We ran PET-OMAD-S (machine-learned potential) on ordered Zr$_{0.25}$Hf$_{0.75}$Si (#6) and found that its Hill-averaged shear modulus G$_{H}$ is 86.82 GPa, its E$_{VRH}$ is 216.5 GPa, its Poisson's ratio from the Hill-averaged bulk and shear moduli is 0.246, its aggregate compressional wave velocity V$_{P}$ is 5.326 km s⁻¹, its polycrystalline transverse sound velocity is 3.089 km s⁻¹ and its Debye characteristic temperature from elastic data is 398.0 K.

When InSb (+1.5% isotropic strain within the (001) plane) is calculated with revTPSS, the volume per atom is 36 Å³ per atom. Experimentally, unstrained InSb (F-43m) has a volume of 33.98 Å³/atom (diffraction).